Calculated properties

r2SCAN meta-GGA gives ordered Tm₂Se₁.₅S₁.₅ in I2₁3 a formation energy of -2.27 eV per atom.
r2SCAN meta-GGA predicts that CuIn2AsSe2 in I-4m2 has a magnetic moment of 0.00 μB per atom.
r2SCAN meta-GGA predicts that Ba3Sc2P4 in R-3m has a density of 3.43 g/cm³, an energy above competing phases of 315 meV/atom, a cohesive energy of 4.22 eV/atom and a states at Fermi level of 0.60 per eV per atom.
r2SCAN meta-GGA predicts that Pd₇Ni in Fm-3m has a formation energy of 0.02 eV per atom.
r2SCAN+U predicts that FePtInO5 in Cc has a volume of 11.6 Å³ per atom.
r2SCAN meta-GGA predicts that Co₅Fe₁₁ in Pm-3m has a shear modulus of 105 GPa and a Young's modulus of 267 GPa.
r2SCAN+rVV10 gives InSb in P-3m1 a shear modulus of 20 GPa and a Young's modulus of 53 GPa. As measured, InSb (F-43m) has a shear modulus of 22.1 GPa (isotropic average of measured elastic constants). As measured, InSb (zincblende, F-43m) has a Young's modulus of 61.9 GPa (isotropic polycrystal average).
r2SCAN meta-GGA gives Ti₄C₃N in R-3m a magnetic moment of 0.00 μB per atom.
r2SCAN meta-GGA predicts that V₃Hf₄Li₂N₉ in C2/m has a formation energy of -1.58 eV per atom.
r2SCAN+rVV10 gives HfInYTe₅ in P2₁/c a formation energy of -0.97 eV per atom.
r2SCAN meta-GGA gives the (10-11) surface of Fe5Si3 in P63/mcm a work function of 4.54 eV.
HSE06 hybrid DFT gives InZn₂LiTe₄ in I-4 a volume of 30.8 Å³ per atom.
r2SCAN meta-GGA gives AgAsO₃ in C2/c a density of 5.36 g/cm³, an energy above competing phases of 39 meV/atom and a cohesive energy of 3.80 eV/atom.
r2SCAN meta-GGA gives Nb₃Li₂O₃ in Cm a volume of 11.2 Å³ per atom.
r2SCAN+rVV10 predicts that RhVS4 in P1 (remark: the magnetic order is undecided) has a magnetic moment of 0.17 μB per atom.
r2SCAN+U predicts that LiVPO₄F in P-1 has a volume of 10.9 Å³ per atom.
DFT (PBEsol) gives MnFe2NiAl2 in Amm2 a density of 6.81 g/cm³ and a states at Fermi level of 1.18 per eV per atom.
r2SCAN meta-GGA predicts that P₃N₅ in Pna2₁ has a volume of 11.5 Å³ per atom. In experiments on P3N5 (Imm2), the volume is 9.25 Å³/atom (diffraction).
r2SCAN+U+rVV10 predicts that Fe₂NiCl₆ in C2 has a magnetic moment of 0.00 μB per atom.
r2SCAN+U+rVV10 gives V(AsO4)F in C2/c a magnetic moment of 0.14 μB per atom.
r2SCAN+rVV10 gives SnZnMgSb₂Te in P3m1 a magnetic moment of 0.00 μB per atom.
r2SCAN meta-GGA gives Ga₂MnSi₃ in C2/m a density of 4.42 g/cm³, an energy above competing phases of 84 meV/atom, a cohesive energy of 3.85 eV/atom and a states at Fermi level of 0.23 per eV per atom.
r2SCAN meta-GGA gives NbAu₂BaS₄ in P1 a density of 6.46 g/cm³, an energy above competing phases of 44 meV/atom, a cohesive energy of 4.50 eV/atom and a states at Fermi level of 0.12 per eV per atom.
r2SCAN meta-GGA predicts that the (201) surface of Ba2Nb5O9 in P4/mmm has a surface energy of 1.47 J/m².